DFT results

According to vdW-DF-cx, a (0001)-oriented film of Ru (about 8 Å thick) has an electron work function of 5.19 eV.
According to r2SCAN, the (010) facet of MoWC (Pna2₁, #33) (9.1 Å film) has an electron work function of 4.27 eV.
At the r2SCAN level, the (112̄0) facet of Sn₃CGe₂ (P3m1, #156) (6.1 Å film) shows an electron work function of 4.57 eV.
At the BLYP level, the (112̄0) facet of TaTiCN (R3m, #160) (6.1 Å film) shows an electron work function of 3.20 eV.
According to PBE, the (112̄0) facet of WC-type NbN (7.4 Å film) has an electron work function of 4.05 eV. In the lab, NbN (phase not stated) shows a work function of 3.92 eV.
At the PBE level, the (100) facet of Cu2Sb-type AlMnGe (P4/nmm, #129) (5.8 Å film) shows an electron work function of 4.55 eV.
At the PBEsol level, the (100) facet of orthorhombic IrSi (5.5 Å film) shows an electron work function of 5.25 eV. Experimentally, IrSi (Pnma) has a work function of 5.08 eV (photoemission in UHV).
According to PBEsol, the (110) facet of ZrHfN₂ (P4/mmm, #123) (9.1 Å film) has an electron work function of 2.23 eV.
At the PW91 level, a (110)-oriented film of Ca (about 10 Å thick, with Ba for the outermost Ca) shows an electron work function of 2.36 eV.
According to PBE+D3(BJ), an atomically thin sheet of MoTaSe₄ (Cm, #8) (1 layer) has an electron work function of 5.39 eV.
At the PBE level, a (010)-oriented film of ZrCaSi₂ (about 8 Å thick (on the ordered crystal's own axes), with Ba for the outermost Ca) shows an electron work function of 2.84 eV.
According to PBE, the (100) surface of WGeSi (I4mm) (4.9 Å film) has an electron work function of 4.71 eV.
At the PBE level, the (110) facet of Heusler AlMn₂V (8.1 Å film) (remark: doubtful) shows an electron work function of 4.49 eV.
According to PBE, the (101) facet of CuO (P4₂/mmc, #131) (12.6 Å film) has an electron work function of 5.59 eV. Experiment gives CuO (tenorite, C2/c) a work function of 5.3 eV.
According to PBE, the (110) facet of TlNa (Pm3̄m, #221) (16.3 Å film) has an electron work function of 2.87 eV.
At the LDA level, the (100) facet of NbTiO₄ (Cmmm, #65) (6.6 Å film) shows an electron work function of 5.02 eV.